r²SCAN+D3(BJ) gives BiSbSe$_2$Te (space group No. 11) a theoretical bandgap of 0.71 eV. In the lab, BiSbSe2Te (tetradymite solid solution, R-3m) shows a band gap of 0.3 eV (77 K, scanning tunneling spectroscopy).

GGA-PBEsol predicts that CsMgAgS$_2$ (cesium magnesium silver sulfide) (space group No. 67) (under biaxial strain of -3% in the (010) plane) has a theoretical bandgap of 2.03 eV.

r2SCAN meta-GGA gives iridarsenite (IrAs$_2$) a theoretical bandgap of 0.90 eV. Experimentally, it has an optical gap of 1.0 eV (arsenopyrite type, powder, 298 K, approximate value, diffuse reflectance).

GGA-PBEsol gives CsZnSb (cesium zinc antimonide) (space group No. 216) a theoretical bandgap of 0.00 eV.

TM gives Ti$_3$Ir$_2$PtAl$_3$ intermetallic (space group No. 189) a theoretical bandgap of 0.00 eV.

LDA (VWN) gives YAuGe (yttrium gold germanide) (space group No. 186) a theoretical bandgap of 0.00 eV. In the lab, it shows a band gap of 0 eV (a metal, no gap).

B3PW91 gives LaYSc2Ge2O10 (space group C2) a theoretical bandgap of 5.78 eV.

optB88-vdW gives TaVNi$_6$ intermetallic (space group No. 65) (+3% strain applied along the [100] axis) a theoretical bandgap of 0.00 eV.

HSE06 hybrid DFT gives KTlS3 (space group Cmc21) a theoretical bandgap of 1.70 eV.

HSE12+SOC gives TiWC (titanium tungsten carbide) (space group No. 31) a theoretical bandgap of 0.00 eV.

HSE06 hybrid DFT predicts that RbLiS (space group P4/nmm) has a theoretical bandgap of 3.85 eV.

DD-r²SCANH predicts that K$_2$In$_2$Si$_3$GeO$_{12}$ (space group No. 1) has a theoretical bandgap of 7.15 eV.

r²SCAN+D3(BJ) gives WMoS$_4$ (tungsten molybdenum sulfide) (space group No. 8) a theoretical bandgap of 1.02 eV. In experiments on WMoS4 (alloy, P63/mmc), the band gap is 1.4 eV (photoluminescence at ambient conditions).

r²SCAN+SOC predicts that Al$_5$N$_2$P$_2$Sb (space group No. 160) (+1.5% strain applied along the [11$\bar{2}$0] axis) has a theoretical bandgap of 0.00 eV.

HSE06 hybrid DFT gives Cu$_2$AlBS$_4$ (space group No. 82) (under biaxial strain of +1.6% in the (001) plane) a theoretical bandgap of 2.94 eV.

GGA-PBEsol gives Na$_4$Ag$_2$BrCl$_5$ (space group No. 65) a theoretical bandgap of 1.55 eV.

HSE06 hybrid DFT gives Mg$_6$SSe$_5$ (space group No. 12) a theoretical bandgap of 2.78 eV.

HSEsol gives PbBeSnTe$_3$ (lead beryllium tin telluride) (space group No. 44) a theoretical bandgap of 0.00 eV.

GGA-PBEsol gives Cs$_2$TiSe$_3$ (cesium titanium selenide) (space group No. 63) a theoretical bandgap of 0.75 eV.

r²SCAN+D4+SOC predicts that Cd$_2$Zn$_3$O$_5$ (cadmium zinc oxide) (space group No. 8) (+2.4% strain applied along the [100] axis) has a theoretical bandgap of 0.47 eV. In experiments on Cd0.4Zn0.6O (alloy, wurtzite, P63mc), the optical gap is 2.95 eV (direct, electrodeposited polycrystalline film, optical transmission).

LAK gives In$_6$NP$_4$As (space group No. 156) a theoretical bandgap of 0.00 eV.

GAM gives BiAlF6 (space group R-3) a theoretical bandgap of 5.68 eV.

r2SCAN meta-GGA gives Al$_6$N$_2$P$_2$SbAs (space group No. 1) a theoretical bandgap of 0.00 eV.

r2SCAN meta-GGA predicts that PbZrO$_3$ (lead zirconium oxide) (space group No. 167) (lattice fixed to that of BaZrO$_3$) (remark: doubtful: two programs disagree under PBEsol) has a theoretical bandgap of 3.16 eV.

GGA-PBEsol predicts that GeS$_2$ (space group No. 141) has a theoretical bandgap of 0.35 eV. In experiments on GeS2 (amorphous), the optical gap is 3.07 eV.

HSE06 hybrid DFT predicts that CdHg$_3$Sn$_4$S$_4$ (cadmium mercury tin sulfide) (space group No. 8) has a theoretical bandgap of 0.00 eV.

AM05 predicts that SrSiN2 (space group Cmce) has a theoretical bandgap of 2.64 eV. In experiments on SrSiN2 (P21/c), the band gap is 4.2 eV (powder, diffuse reflectance).

GGA-PBEsol gives RuGa$_2$ intermetallic (space group No. 70) (at p = 3 GPa) a theoretical bandgap of 0.15 eV. In the lab, RuGa2 (Fddd) at ambient pressure shows a band gap of 0.42 eV (thermal gap).

BLYP predicts that Y$_2$Al$_2$Se (yttrium aluminum selenide) (space group No. 166) has a theoretical bandgap of 0.00 eV.

RS-DDH predicts that LiClF$_4$ (space group No. 82) has a theoretical bandgap of 8.25 eV.

GGA-PBEsol gives BaCa$_2$Si$_6$ (barium calcium silicide) (space group No. 148) a theoretical bandgap of 0.00 eV.

HSE06 hybrid DFT predicts that Rb$_2$Au$_2$SeTe (space group No. 38) has a theoretical bandgap of 2.57 eV.